First-principles data

formula; space group; observed; theory; elastic shear modulus [GPa]; elastic modulus (E) [GPa]
Nb2Ba2O5N; P4/mmm; -; r2SCAN meta-GGA; 112; 279
Al3Zr4La2C3; C2/m; -; r2SCAN meta-GGA; 74; 179
MoScBaKO6; P4/nmm; -; r2SCAN meta-GGA; 90; 223
Zn7CdRh8Sb8; Fm-3m; -; r2SCAN+rVV10; 37; 99
MoIn31O32; P4mm; -; r2SCAN meta-GGA; 27; 74
Li2CdCl4; Fd-3m; -; r2SCAN+rVV10; 10; 27
ThRb2O3; C2/m; -; r2SCAN+rVV10; 29; 75
Hf6La2BaN9; C2/m; -; r2SCAN meta-GGA; 136; 329
Be8CaN6; C2/m; -; r2SCAN meta-GGA; 146; 350
WNb11RhBi3O36; P1; -; r2SCAN meta-GGA; 60; 143
Ta8N13; Pmm2; -; r2SCAN meta-GGA; 101; 267
LaCu3Ga2Rh2O12; Pn-3; -; r2SCAN meta-GGA; 103; 269
Al35O3N33; P3m1; -; r2SCAN meta-GGA; 124; 309
Ga4IrRu4Fe14Te4; P4/mmm; -; r2SCAN meta-GGA; 47; 122
Mn2C; Pbcn; -; r2SCAN meta-GGA; 92; 231
Ta2N; P-31m; Ta2N (P63/mmc): Young's modulus 400 GPa (film, vacuum annealed at 600 C, on sapphire, nanoindentation); r2SCAN meta-GGA; 163; 415
Gd2O3; Cmce; "Gd2O3 (C2/m): Young's modulus 157 GPa (powder, sonic resonance); Gd2O3 (monoclinic, C2/m): shear modulus 58 GPa (polycrystal, 293 K, zero porosity, read from graph)"; r2SCAN meta-GGA; 33; 92
Cu3Ni; Pm-3m; -; r2SCAN meta-GGA; 58; 158
InPt2Ca4Ba; I4/mcm; -; r2SCAN meta-GGA; 18; 48
LaBa4SbSe4; I4/m; -; r2SCAN+rVV10; 25; 62
Ca2BaNTe; P4/mmm; -; GGA-PBEsol; 29; 71
Zr11N16; P-4; -; r2SCAN meta-GGA; 108; 275
MnTi3O6; R3; -; r2SCAN meta-GGA; 76; 203
tetragonal Cr5Si3; -; -; r2SCAN meta-GGA; 124; 287